Calculated properties

With HSE, we obtain for the Cd<sub>4</sub>HgSeTe<sub>4</sub>(010) surface in #44 (11.4 Å film) a calculated E<sub>g</sub>^dir of 1.523 eV. With HISS, we obtain for the Ge<sub>5</sub>S<sub>2</sub>SeTe<sub>2</sub>(010) surface in #8 (5.9 Å film) a calculated E<sub>g</sub>^dir of 0.937 eV. With HSE, we obtain for the potassium calcium bromide(0001) surface in #148 (14.3 Å film) a calculated E<sub>g</sub>^dir of 5.659 eV. With HSE, we obtain for Al<sub>2</sub>GeO<sub>5</sub> in #63 a calculated E<sub>g</sub>^dir of 6.109 eV. With HSE, we obtain for the BeCN<sub>2</sub>(100) surface in #119 (11.8 Å film) a calculated E<sub>g</sub>^dir of 5.515 eV. With HISS, we obtain for the potassium tin tribromide(100) surface in #63 (4.3 Å film) a calculated E<sub>g</sub>^dir of 3.373 eV. With HISS+SOC, we obtain for the HgZn<sub>4</sub>S<sub>2</sub>Te<sub>3</sub>(010) surface in #8 (6.2 Å film) a calculated E<sub>g</sub>^dir of 2.739 eV. Calculations on the Ba<sub>3</sub>Mg<sub>2</sub>As<sub>4</sub>(010) surface in #12 (6.8 Å film) with HSE (remark: doubtful: the gap is so narrow that the bands may be crossed or inverted) yield a calculated E<sub>g</sub>^dir of 0.104 eV. With GW (G0W0@r2SCAN), we obtain for a free-standing 2D crystal of WSTe in #160 (2 layers) a calculated E<sub>g</sub>^dir of 2.287 eV. With HSE, we obtain for the SnPtO<sub>4</sub>(110) surface in #109 (11.6 Å film) a calculated E<sub>g</sub>^dir of 1.831 eV. With HSEsol, we obtain for the RaSb<sub>2</sub>O<sub>6</sub>(11-20) surface in #162 (8.0 Å film) a calculated E<sub>g</sub>^dir of 3.903 eV. With HISS, we obtain for the Fr<sub>2</sub>HgF<sub>2</sub>Cl<sub>2</sub>(001) surface in #139 (8.0 Å film) a calculated E<sub>g</sub>^dir of 5.773 eV. With HSE, we obtain for the YCuOSe(100) surface in #129 (5.8 Å film) a calculated E<sub>g</sub>^dir of 1.226 eV. In the lab, bulk YCuOSe (tetragonal, P4/nmm) shows an optical gap of 2.58 eV (powder, direct, diffuse reflection). Calculations on a (100) thin film of CaBi<sub>2</sub>F<sub>8</sub> (about 8 Å thick (on the ordered crystal's own axes), with Cl for the outermost F) with r²SCAN yield a calculated E<sub>g</sub>^dir of 1.041 eV. With GW (G0W0@r2SCAN), we obtain for the KLi<sub>2</sub>Sb(010) surface in #59 (14.0 Å film) a calculated E<sub>g</sub>^dir of 2.317 eV. Calculations on the Cs<sub>2</sub>NiH<sub>4</sub>(100) surface in #139 (12.2 Å film) with HSEsol yield a calculated E<sub>g</sub>^dir of 2.737 eV. Calculations on the InAl<sub>2</sub>Sb<sub>3</sub>(100) surface in #5 (6.7 Å film) with HSE yield a calculated E<sub>g</sub>^dir of 0.671 eV. Calculations on a free-standing 2D crystal of ZrSnSe<sub>4</sub> in #36 (2 layers) with rVV10 yield a calculated E<sub>g</sub>^dir of 0.650 eV. Calculations on the Ag<sub>2</sub>CdSiS<sub>3</sub>Se(010) surface in #8 (11.7 Å film) with HSE yield a calculated E<sub>g</sub>^dir of 2.319 eV. With HSE12, we obtain for Cs<sub>2</sub>TlAs in #38 a calculated E<sub>g</sub>^dir of 0.853 eV. Calculations on a free-standing 2D crystal of Hf<sub>3</sub>S<sub>4</sub>Se<sub>2</sub> in #157 (2 layers) with HSE06+D3 yield a calculated E<sub>g</sub>^dir of 2.386 eV. Calculations on the KTlCdSnTe<sub>4</sub>(001) surface in #23 (12.7 Å film) with HSEsol yield a calculated E<sub>g</sub>^dir of 1.887 eV. With HISS+SOC, we obtain for a free-standing 2D crystal of WMoS<sub>2</sub>Se<sub>2</sub> in #10 (3 layers) a calculated E<sub>g</sub>^dir of 1.912 eV. In the lab, WMoS2Se2 (alloy, P63/mmc) shows an optical gap of 1.74 eV (nanostructure, UV-Vis absorbance). With N12-SX, we obtain for Ag<sub>2</sub>ClBr in #42 a calculated E<sub>g</sub>^dir of 2.478 eV. Calculations on the ZrCuGaSe<sub>3</sub>(110) surface in #63 (10.8 Å film) with GGA-PBEsol yield a calculated E<sub>g</sub>^dir of 0.619 eV. Calculations on Mg3N2 in P63/mmc with GGA-PBEsol yield a calculated E<sub>g</sub>^dir of 1.328 eV. Experiment gives Mg3N2 (anti-bixbyite, Ia-3) a band gap of 2.8 eV. With HSE, we obtain for the ScTaCo<sub>2</sub>Bi<sub>2</sub>(110) surface in #31 (7.7 Å film) a calculated E<sub>g</sub>^dir of 0.654 eV. With HSE03, we obtain for ScInGa<sub>2</sub>N<sub>4</sub> in #12 a calculated E<sub>g</sub>^dir of 2.903 eV. Calculations on the LiMgH<sub>3</sub>(11-20) surface in #148 (9.9 Å film) with rMGGAC yield a calculated E<sub>g</sub>^dir of 4.058 eV. Calculations on the Sr<sub>2</sub>BiI(11-20) surface in #166 (9.7 Å film) with vdW-DF3-opt1 yield a calculated E<sub>g</sub>^dir of 0.734 eV. Calculations on the Cd<sub>2</sub>HgSe<sub>2</sub>Te(010) surface in #44 (11.1 Å film) with HSE12+SOC yield a calculated E<sub>g</sub>^dir of 1.638 eV. Calculations on the Mg<sub>2</sub>ZnN<sub>2</sub>(110) surface in #139 (11.1 Å film) with HSE03 yield a calculated E<sub>g</sub>^dir of 1.709 eV.